Calculations on MgCdZn2Se2S2 [C2] (-0.75% biaxial strain in the (001) plane) with PBEsol yield an E_strain of 0.657 meV/atom and an average in-plane normal stress (+ tensile, − compressive) of -0.614 GPa.

With PBEsol, we obtain for Sn2Ge4Se2Te3S [Cm, #8] a maximum zone-centre vibrational frequency of the computational cell of 217.4 cm^-1.

Calculations on rhombohedral Sb2Te3 [R-3m] (-0.8% uniaxial strain along [1-100]) with r2SCAN+D3(BJ) yield a mean ε_trans of 0.266 %.

Calculations on Ca4Sn2Te3Se3 [C2/m] with PBEsol (remark: doubtful: it relaxed to a cell whose proportions differ from the given one's by over 8%) yield an atomic volume of 28.6 Å^3/atom.

With PBEsol, we obtain for LaNi5Al2 [I4/mmm, #139] an atomic volume of 13.3 Å^3/atom.

As measured, BeO (P63mc) at ambient pressure has a band gap of 10.6 eV. With TASK, we obtain for BeO [P42/mnm] (at 10 GPa) a computed E_gap of 9.94 eV.

Calculations on V2AuCu [P4mm, #99] with HSE06 yield a computed E_gap of 0.00 eV.

In experiments on unstrained Ag (Fm-3m), the plasma energy is 9.12 eV (Drude model), the plasma energy is 8.81 eV and the plasma energy is 9.02 eV (Drude fit to optical data). With PBEsol, we obtain for fcc Ag (+3% biaxial strain in the (111) plane) a density of states within about 0.2 eV of the Fermi energy of 0.268 states/eV per atom, an average Fermi velocity of 14.06 10⁵ m/s, a direction-averaged Drude plasma frequency of 9.066 eV, a bare in-plane plasma frequency ωp,ab of 9.004 eV, an intraband plasma energy for polarisation parallel to the c axis of 9.189 eV and a ρ0λ averaged over transport directions of 8.553 10⁻¹⁶ Ω m².

Calculations on Mg3ZnGe2O8 [P-3m1, #164] with r2SCAN+rVV10 yield a me* of 0.35 m_0.

Calculations on GaAl2P3 [Imm2, #44] (at 4 GPa) with PBEsol (remark: without LO-TO splitting) yield a highest phonon wavenumber at q = 0 (without LO–TO splitting) of 466 cm^-1.

With HSEsol, we obtain for Ba2TlTaO6 [Fm-3m, #225] an atomic volume of 14.5 Å^3/atom.

Calculations on Re3N [P-6m2] with HISS yield a density of states within about 0.2 eV of the Fermi energy of 0.343 states/eV per atom and an average Fermi velocity of 7.354 10⁵ m/s.

Calculations on WGaS4 [C2/m, #12] with PBEsol yield a bulk modulus B of 64 GPa.

Calculations on Ga3AlSb4 [P3m1, #156] with HSE06 yield a computed E_gap of 0.76 eV.

Calculations on Hf2WPd [Cmmm, #65] with r2SCAN yield an atomic volume of 18.2 Å^3/atom.

With LDA, we obtain for TaRuNi4 [F-43m, #216] (remark: doubtful: it includes the strain energy of another functional's geometry) an E_f of -0.21 eV/atom.

Calculations on Rb2AuBr [R3m, #160] with PET-OMat-S (machine-learned potential) yield an E_f of -1.05 eV/atom.

With r2SCAN0, we obtain for IrTeBr [P3m1, #156] a computed E_gap of 2.85 eV.

With HISS+SOC, we obtain for Al2TaNbSe8 [Immm] an atomic volume of 23.1 Å^3/atom.

When LaBS3 (Pna21) is measured, the band gap is 2.9 eV (powder, diffuse reflectance). Calculations on LaBS3 [C2/m, #12] with GW (G0W0 from HSE06) yield a computed direct band gap of 3.363 eV.

With HSE06, we obtain for Ru3AgCu2 [P4/mmm, #123] a computed E_gap of 0.00 eV.

Calculations on Sr2CaSbBrCl2 [P4/mmm, #123] with PBEsol yield an average high-frequency dielectric constant of 4.698 and a long-wavelength refractive index n∞ averaged over polarisation directions of 2.168.

Calculations on Hg4ZnS5 [I-4m2, #119] (+1% uniaxial strain along [100]) with optB88-vdW yield an E_strain of 0.302 meV/atom and a σ (uniaxial, tension positive) of 0.420 GPa.

Measurements on Mg3CdTe4 (alloy, F-43m) find a band gap of 2.8 eV (film). With HSE06, we obtain for Mg3CdTe4 [P-43m, #215] (at 1 GPa) a computed direct band gap of 2.802 eV.